Simulation summary

When A15 Mo3Si is calculated with GGA-PBE, the magnetic moment is 0.00 Bohr magnetons per atom.
When Zr6CCl14 in Cmce is calculated with r²SCAN+rVV10, the magnetic moment is 0.00 Bohr magnetons per atom.
When tetragonal Ce-Ir-Be compound CeIrBe in P4/nmm is calculated with r²SCAN (remark: the magnetic order is undecided), the magnetic moment is 0.00 Bohr magnetons per atom.
We ran r²SCAN+U on rhombohedral MnSe2O7 in R-3 and found that its magnetic moment is 0.00 Bohr magnetons per atom.
When trigonal thorium silver phosphide ThAg2P2 in P-3m1 is calculated with r²SCAN, the magnetic moment is 0.00 Bohr magnetons per atom.
When orthorhombic Ba-Mn-Bi compound BaMn2Bi2 in Pnma is calculated with r²SCAN+rVV10, the magnetic moment is 0.00 Bohr magnetons per atom.
When hexagonal La-Pt-Tl compound LaPt2Tl in P6_3/mmc is calculated with r²SCAN, the magnetic moment is 0.00 Bohr magnetons per atom.
We ran r²SCAN+rVV10 on trigonal barium strontium chloride BaSr2Cl6 in P-3m1 and found that its magnetic moment is 0.00 Bohr magnetons per atom.
We ran r²SCAN on cubic scandium cobalt hydride ScCoH6 in Fm-3m and found that its magnetic moment is 0.00 Bohr magnetons per atom.
We ran r²SCAN+rVV10 on tetragonal ThGeTe in P4/nmm and found that its magnetic moment is 0.00 Bohr magnetons per atom.
When monoclinic lithium silver aluminum sulfide LiAgAl2S4 in Pc is calculated with r²SCAN, the magnetic moment is 0.00 Bohr magnetons per atom.
We ran HSE on trigonal thallium titanium fluoride Tl2TiF6 in P-3m1 and found that its magnetic moment is 0.00 Bohr magnetons per atom.
When monoclinic calcium nickel fluoride CaNiF5 in C2/c is calculated with GGA-PBE, the magnetic moment is 0.00 Bohr magnetons per atom.
We ran r²SCAN on Sr2VMoO6 in Fm-3m and found that its magnetic moment is 0.00 Bohr magnetons per atom.
When rhombohedral strontium chromium oxide Sr3Cr2O8 in R-3m is calculated with GGA-PBE, the magnetic moment is 0.15 Bohr magnetons per atom. Experiment gives Sr3Cr2O8 (monoclinic, orbitally ordered, C2/c) a saturation moment per atom of 0.1515 μB (single crystal, in a saturating field, 1.5 K, pulsed high-field magnetisation).
When monoclinic iron vanadium oxide FeVO3 in C2/m is calculated with r²SCAN, the magnetic moment is 0.60 Bohr magnetons per atom. As measured, FeVO3 (phase not stated) has a saturation moment per atom of 0.03 μB (4.2 K, at 11 kG, weak net moment, vibrating coil magnetometer).